Calculations on AlGaIn2Sb4 (space group R3m) with LAK yield a calculated band gap E$_g$ of 0.21 eV.

Calculations on Ga$_3$InN$_4$ (space group R3m, No. 160) (on the lattice of InAl3N4) with PBEsol yield a bulk elastic modulus of 217 GPa.

With PBEsol, we obtain for Ag$_4$Ni$_5$ (space group I4/m, No. 87) a D(E) averaged from about 0.2 eV below to about 0.2 eV above E$_F$ of 1.242 states/eV per atom, a spin polarization P close to the Fermi level of -54.24 % and a largest local spin magnetic moment μ$_{spin}$ of 0.520 μB.

With PET-OMAD-S (machine-learned potential), we obtain for AlGa$_2$NAs$_2$ (space group P$\bar{3}$m1, No. 164) a formation energy of 0.07 eV atom⁻¹.

As measured, unstrained Cu2SiS3 (Cc) has a band gap of 2.56 eV (powder). With EV93, we obtain for monoclinic Cu$_2$SiS$_3$ (space group Cc, No. 9) (+1.5% biaxial strain in the (001) plane) a calculated band gap E$_g$ of 1.55 eV.

With PET-OMat-S (machine-learned potential), we obtain for Ag$_2$RbPS$_4$ (space group I$\bar{4}$2m, No. 121) a formation energy of -0.48 eV atom⁻¹.

Calculations on CdNaCO$_3$F (space group P$\bar{6}$m2, No. 187) with SevenNet-0+D3(BJ) (machine-learned potential) yield a volume of 13.4 Å^3/atom.

With TASK, we obtain for C$_{26}$H$_{18}$N$_4$Ni (space group Cmc2$_1$, No. 36) (at 4 GPa) a calculated band gap E$_g$ of 1.49 eV.

Calculations on Pd$_5$Co$_3$ (space group P4/mmm, No. 123) (-1.5% biaxial strain in the (001) plane) with PBEsol+DMFT yield a largest long-lived d-shell local moment in the paramagnetic state of 1.832 μB and a largest unscreened (instantaneous) d-shell local moment of 1.974 μB.

With PBEsol, we obtain for Cd$_2$TeSO$_8$ (space group P$\bar{4}$m2, No. 115) (at 1 GPa) (remark: doubtful: the cell may not be fully relaxed) a volume change of -1.833 %.

With PBEsol, we obtain for FeV$_3$Sc$_2$ (space group P6$_3$/mmc, No. 194) a volume of 15.2 Å^3/atom.

With r2SCAN+rVV10, we obtain for CrP$_2$Se$_6$ (space group R3, No. 146) (-1.5% biaxial strain in the (0001) plane) a calculated band gap E$_g$ of 0.00 eV.

Calculations on Co$_5$Ta$_4$Ti (space group P4/mmm, No. 123) with HSE12s yield a D(E) averaged from about 0.2 eV below to about 0.2 eV above E$_F$ of 0.518 states/eV per atom.

With HISS, we obtain for LuOF (space group R$\bar{3}$m, No. 166) a volume of 12.4 Å^3/atom.

In the lab, unstrained La2Si2O7 (phase not stated) shows a refractive index of 1.752 (at 589 nm, least principal value). With r2SCAN, we obtain for H-type La2Si2O7 (space group P-1) (+1.5% uniaxial strain along [010]) a lowest zone-centre optic mode frequency (negative when imaginary) of 47.20 1/cm, an average high-frequency dielectric constant of 3.437 and a long-wavelength refractive index n$_∞$ averaged over polarisation directions of 1.854.

Calculations on Ba3Bi2As4 (space group C2/c) with PET-OMAD-S+D3(BJ) (machine-learned potential) (remark: without LO-TO splitting) yield a highest phonon wavenumber at q = 0 (without LO–TO splitting) of 190 1/cm.